## rhombohedral Ti2Zr2MoC5 [R3m]
WC results
calculated E_gap: 0.0 eV

## rock-salt InTe
r2SCAN+D3(BJ) results
mean atomic volume: 29 Å^3/atom
lab value: volume 29.22 Å³/atom (diffraction)

## monoclinic HfTa2NbC4 [Cm], -2.25% biaxial strain in the (001) plane
r2SCAN meta-GGA results
mean atomic volume: 11 Å^3/atom

## cubic CaSe [Fm-3m], on the lattice of CaS
HSE06 hybrid DFT results
calculated E_gap: 2.8 eV
lab value: unstrained CaSe (Fm-3m): band gap 3.85 eV